Calculated properties

| Compound | Space group | Case | Theory | Theoretical direct band gap [eV] | expt. |
|---|---|---|---|---|---|
| Mg<sub>4</sub>Se<sub>3</sub>Te | Cm | - | PBEsol+D3(BJ) | 1.909 | - |
| In<sub>2</sub>Al<sub>2</sub>PAs<sub>3</sub> | Pmm2 | - | HSE06 | 1.624 | - |
| delafossite copper scandium oxide | R-3m | - | LAK | 2.580 | optical gap 3.88 eV (3-layer polytype, powder, UV-vis absorption spectra) |
| Ge<sub>8</sub>SSe<sub>7</sub> | Cm | -2.25% uniaxial deformation along [010], cell otherwise fixed | HSE06@PBE | 1.254 | - |